## α-sodium ferrite
MACE-MPA-0 (machine-learned potential) results
remark: not the ground state
V/N: 11.3 Å3/atom
observed: NaFeO2 (Pna21): volume 13.60 Å³/atom (diffraction)

## ordered Cs0.5K0.5MgSb0.75As0.25 [I4mm, no. 107]
DFT (r2SCAN) results
V/N: 33.7 Å3/atom

## Cu3VS3Se [R3m, no. 160], uniaxially strained by +1.5% along [11-20]
hybrid DFT (HSE06) results
V/N: 21.0 Å3/atom

## Ta3GaC [Cmcm, no. 63]
HSE03 results
V/N: 14.6 Å3/atom